DFT results

PBEsol gives Fe7Co (space group Im-3m) a unit-cell parameter a of 5.598 Å.

Experimentally, undoped SiC (cubic 3C zincblende, F-43m) has a band gap of 2.4 eV. HSE06@PBE predicts that a neutral C-on-Si antisite defect in 3C-SiC (space group F4̄3m) (54 atoms per supercell) has a calculated largest eigenvalue gap in the neighborhood of the Fermi level of 2.248 eV and a calculated gap between the highest occupied and lowest unoccupied levels of 2.248 eV.

HSE06@PBE predicts that BiSb₃S₂Te₄ (space group Cm) has a calculated direct gap Eg,dir of 0.687 eV.

r²SCAN predicts that a neutral Ru vacancy in ThRu₃B₂ (space group P6/mmm) (36 atoms per supercell) has an average outward movement of the atoms coordinating the defect site of 0.006 Å and a maximum displacement of a host atom from its unrelaxed position of 0.267 Å.

PBE gives a neutral O vacancy (next to 1 Cu) in Sr2CuO3 (space group Immm) (30-atom cell, from the pure elements) a formation energy E_f of 3.59 eV.

PBE0@PBE predicts that a sheet of WSSe (space group Pm) (2 layers) (remark: doubtful) has an electron affinity (EA) of 3.14 eV.

PET-OMAD-S (machine-learned potential) gives ordered IrAl₀.₂₅Ga₀.₇₅ (space group Im3̄m) a volume of 13.7 Å3/atom.

When undoped Si3N4 (amorphous) is measured, the band gap is 5.0 eV (approximate value). LDA gives a neutral native Si interstitial in β-Si₃N₄ (28 atoms per supercell) a calculated largest eigenvalue gap in the neighborhood of the Fermi level of 1.800 eV and a calculated gap between the highest occupied and lowest unoccupied levels of 0.944 eV.